1. Sb₄Bi₃Br₃ (C2/m), at 4 gigapascals: DFT (PBE) (remark: doubtful) N(E) within ~0.2 eV of E_F 0.368 states/eV per atom
2. CdZn3O4 (P-4m2): GW (G0W0@PBEsol) computed band gap E_g 1.02 eV; vs observed: CdZn3O4 (alloy, P63mc): band gap = 2.46 eV (film, near-band-edge luminescence)